Calculated properties

| Formula | Space group | System | Method | Volume [Å³/atom] | observed |
|---|---|---|---|---|---|
| hexagonal Pd2Ge | P-62m | under biaxial strain of -1% in the (0001) plane | PET-OMat-S (machine-learned potential) | 15.4 | - |
| A-type yttrium sesquioxide | P-3m1 | +2.25% strain applied along the [1-100] axis | PBEsol | 13.3 | unstrained Y2O3 (Ia-3): volume 14.87 Å³/atom (diffraction) |
| half-Heusler YNiSb | - | under biaxial strain of -2.4% in the (001) plane | PBEsol | 19.8 | unstrained YNiSb (F-43m): volume 20.96 Å³/atom (diffraction) |
| Si6CSn2Ge3 | C2 | - | r2SCAN | 20.7 | - |
| C15 LaCo2 | Fd-3m | - | HSE06 | 18.2 | - |
| La6LuScO2 | Fm-3m | -0.5% biaxial strain in the (001) plane | PBEsol | 25.6 | - |
| ScBiS | P4/nmm | - | HSE06 | 23.4 | - |
| TiZrTaSe6 | P3m1 | under biaxial strain of -0.75% in the (0001) plane | rVV10 | 23.4 | - |